Calculated properties

crystal	space group	system	functional	remark	result	expt.
NiSnSb2	R3m	(11-20) surface, 8.4 Å film	PBEsol	-	density of states within about 0.2 eV of the Fermi level 0.604 states/eV per atom	-
(010)-oriented ordered Hf0.5Ti0.5S2 surface	Pc, #7	12.4 Å thin film	revPBE	-	ionization potential 6.0 eV	-
(110)-oriented cubic ZnS surface	-	11.6 Å thin film	PBE	-	ionization potential 6.1 eV	ionisation energy 7.5 eV ((110) face, photoemission)
AsPN2F4	Cm, #8	C_N (site 1 of 2), 1 in every 6 substituted	PBE+D3(BJ)	-	theoretical widest gap near the Fermi level 2.072 eV; theoretical gap between filled and empty levels 1.044 eV	-
MnCuInAl intermetallic	P4mm, #99	-	SevenNet-0 (machine-learned potential)	-	energy of formation -0.1 eV per atom	-
Ca2Cu3O5	Immm	-	RPBE	-	energy of formation -1.5 eV per atom	-
CdZnSSe	Pmm2, #25	+0.75% (100) epitaxial strain, {100} in tetragonal indexing	r2SCAN+rVV10	-	theoretical widest gap near the Fermi level 1.393 eV; theoretical gap between filled and empty levels 1.393 eV	Cd0.5Zn0.5S0.5Se0.5 (wurtzite, P63mc): band gap 2.43 eV (film, 300 K, optical transmission)
(100)-oriented Hg2ZnTeS2 surface	Imm2, #44	6.4 Å thin film	r2SCAN	-	mean distance to the nearest neighbour 2.430 Å; distance between the film's outermost nuclei 4.683 Å; shortest distance between two atoms 2.247 Å	-
AlSb	F-43m	-	HSE03	-	theoretical band gap 1.7 eV	band gap 1.58 eV (indirect)
(010)-oriented ordered GeS0.5Te0.5 surface	Cm, #8	8.1 Å thin film	PBEsol	-	ionization potential 4.9 eV	-
MgSiTe3	R3m, #160	-	rVV10	-	volume 28 Å³ per atom	-
W3MoS5Se3	Cm, #8	Bi_Se (site 1 of 3), 1 in every 6 substituted	LDA	doubtful	net spin moment of the cell 0.345 μB; largest spin moment on one atom 0.082 μB	-